Calculations on CuCr$_{5}$Se$_{8}$ (I$\bar{4}$m2, No. 119) with PBEsol+DMFT yield a maximum long-time d-shell magnetic moment in the paramagnetic phase of 3.815 μB and a max. instantaneous d moment of 3.988 μB.
With WC, we obtain for lanthanum-site lutetium (site 1 of 2) in La$_{2}$TaNbO$_{8}$ (P2, No. 3) (sublattice concentration 1/4) a theoretical largest energy gap near the Fermi level of 3.417 eV and a theoretical energy of the lowest unoccupied state relative to the highest occupied state of 3.417 eV.
With PET-OMat-S (machine-learned potential), we obtain for a neutral indium-site vacancy (site 1 of 4) in ZnIn$_{5}$Te$_{8}$ (C2, No. 5) (28-atom supercell, elemental reference states) a defect formation energy of 1.1 eV.
Calculations on the (001) surface of Ni2B (Pnma) (6.2 Å film) with DFT-LDA (remark: doubtful: it includes the strain energy of another functional's geometry) yield a surface energy of 2.6 J m⁻².
With r2SCAN meta-GGA, we obtain for neutral hydrogen at an interstitial site in SnSi$_{5}$ (P3m1, No. 156) (supercell of 36 atoms) a density of states within about 0.4 eV of the Fermi energy of 0.173 states/eV per atom.
With HSE06 hybrid DFT, we obtain for a neutral yttrium-on-indium antisite defect in YAuIn (P31m, No. 157) (supercell of 27 atoms) a density of states within about 0.4 eV of the Fermi energy of 0.348 states/eV per atom.
With HSE06 hybrid DFT, we obtain for the (0001) surface of Sr3Bi2 (R-3c) (10.8 Å film) an IP of 2.3 eV.
With vdW-DF, we obtain for a neutral niobium-on-palladium antisite defect (site 5 of 5) in NbPd$_{14}$Ag (P4/mmm, No. 123) (32-atom supercell, elemental reference states) (remark: doubtful: it includes the strain energy of another functional's geometry) a defect formation energy of -1.2 eV.
Calculations on Rh$_{2}$PtAl (I$\bar{4}$m2, No. 119) with HSE06 hybrid DFT yield a density of states within about 0.4 eV of the Fermi energy of 0.744 states/eV per atom.
With sX-LDA, we obtain for RhSbS (001) (P2$_{1}$3, No. 198) (t$_{film}$ = 12.0 Å) a theoretical electronic band gap of 0.6 eV.
With PET-OMAD-S (machine-learned potential), we obtain for La$_{5}$RuTe$_{4}$ (I4/m, No. 87) an average volume per atom of 31 Å³/atom.
Calculations on V5Al3 (I-4m2) with DFT (PBEsol) (remark: without LO-TO splitting) yield a highest-frequency Γ mode without LO–TO splitting of 388 1/cm.
Calculations on LaRhPdSi$_{2}$ (100) (I$\bar{4}$m2, No. 119) (t$_{film}$ = 4.1 Å) with HSE06 hybrid DFT yield a density of states within about 0.2 eV of the Fermi energy of 0.541 states/eV per atom.
With r2SCAN meta-GGA, we obtain for VPd$_{3}$Cu$_{2}$ (P4/mmm, No. 123) an enthalpy of formation of -0.2 eV per atom.
Calculations on theta-Al$_{2}$O$_{3}$ (100) (C2/m, No. 12) (t$_{film}$ = 22.9 Å) with r2SCAN meta-GGA yield a mean NN distance of 1.783 Å, a separation of the film's two opposite outermost atomic planes of 21.04 Å and a minimum distance between any two atoms of 1.744 Å.
Calculations on a neutral tin-site vacancy (next to 4 Si) in SnGe$_{2}$Si$_{4}$ (Imm2, No. 44) (supercell of 28 atoms) with GFN1-xTB (tight binding) (remark: doubtful: a label or description may not fit the structure that was computed) yield a theoretical energy of the lowest unoccupied state relative to the highest occupied state of 0.000 eV.
Calculations on Sr$_{2}$FeO$_{3}$Cl (P4/nmm, No. 129) with rSCAN yield a density of states within about 0.4 eV of the Fermi energy of 0.114 states/eV per atom, a spin polarization near the Fermi level of -48.86 % and a maximum site-projected spin moment of 3.967 μB. When Sr2FeO3Cl (P4/nmm) is measured, the ordered moment is 3.929 μB (for Fe, 4 K, neutron powder diffraction).
With HSEsol, we obtain for eta-Mn$_{3}$N$_{2}$ (110) (t$_{film}$ = 7.9 Å) (remark: not the ground state) a work function Φ of 3.5 eV.
With r2SCAN meta-GGA, we obtain for magnesium-site aluminum (site 1 of 3) in CaMg$_{5}$As$_{4}$ (P$\bar{3}$m1, No. 164) (sublattice concentration 1/35) a unit cell dimension a of 4.307 Å, a c of 13.83 Å, a doped-site bond distance d$_{avg}$, averaged over the 6 nearest neighbours of 2.926 Å and a per-atom volume change ΔV/V$_{0}$ of -0.060 %.
Calculations on Pt$_{2}$NiCuAl$_{6}$ (P3m1, No. 156) with DFT (PBEsol) (remark: without LO-TO splitting) yield a highest-frequency Γ mode without LO–TO splitting of 378 1/cm.
Calculations on a (010)-oriented film of Y$_{2}$GeAs (slab thickness of about 11 Å, surface indexed in the ordered cell) with HSE06 hybrid DFT yield a work function Φ of 3.9 eV.
With DFT (PBEsol), we obtain for Ti$_{7}$VMo$_{4}$Co$_{4}$ (Fd$\bar{3}$m, No. 227) (two solute atoms far from each other) (remark: doubtful) a pairwise interaction energy ΔE$_{int}$ (positive = repulsive) of 0.131 eV.
With r2SCAN+D3(BJ)-ATM, we obtain for In$_{2}$Ga$_{2}$PSb$_{3}$ (11$\bar{2}$0) (P3m1, No. 156) (t$_{film}$ = 6.5 Å) a CBM depth below vacuum of 4.3 eV.
Calculations on ScPdAuAg (100) (I$\bar{4}$m2, No. 119) (t$_{film}$ = 8.0 Å) with HSE06 hybrid DFT yield a density of states within about 0.2 eV of the Fermi energy of 0.543 states/eV per atom.
Calculations on Te substituting for Se in zinc-blende ZnSe (F-43m) (1 in 16) with DFT (PBEsol) yield a ΔE$_{sub}$ of 0.7 eV.
Calculations on a neutral copper-on-gallium antisite defect (3-fold site) in La$_{2}$Cu$_{3}$Ga$_{6}$ (P31m, No. 157) (33-atom supercell, elemental reference states) with SOGGA (remark: doubtful: it includes the strain energy of another functional's geometry) yield a defect formation energy of 1.1 eV.
With HSEsol, we obtain for a neutral aluminum-site vacancy (8-fold site) in Ru$_{2}$NiAl$_{2}$ (I4mm, No. 107) (supercell of 25 atoms) a density of states within about 0.4 eV of the Fermi energy of 0.704 states/eV per atom.
Calculations on a neutral antimony-site vacancy in CoSb$_{2}$O$_{6}$ (P$\bar{3}$1m, No. 162) (supercell of 27 atoms) with DFT-LDA (remark: not the ground state; doubtful: the moment doesn't fit the electron count, so bands are partly filled on this k-mesh) yield a net spin magnetization integrated over the cell of 10.45 μB and a maximum site-projected spin moment of 2.304 μB.
Calculations on SrGeV$_{2}$O$_{8}$ (100) (C2/m, No. 12) (t$_{film}$ = 8.4 Å) with HSEsol yield a theoretical E$_{g}$^dir of 2.593 eV.
With r2SCAN+SOC, we obtain for a neutral antimony-site vacancy in a sheet of Cu$_{2}$Sb$_{2}$Se$_{5}$ (supercell of 36 atoms) a density of states within about 0.4 eV of the Fermi energy of 0.448 states/eV per atom.
With HSE06 hybrid DFT, we obtain for CoNi$_{4}$ (I4/m, No. 87) an average volume per atom of 11 Å³/atom.
With r2SCAN meta-GGA, we obtain for barium-site rubidium in LiBaAs (P$\bar{6}$m2, No. 187) (sublattice concentration 1/8) a unit cell dimension a of 4.539 Å, a c of 4.609 Å, a doped-site bond distance d$_{avg}$, averaged over the 12 nearest neighbours of 3.501 Å and a per-atom volume change ΔV/V$_{0}$ of 0.812 %.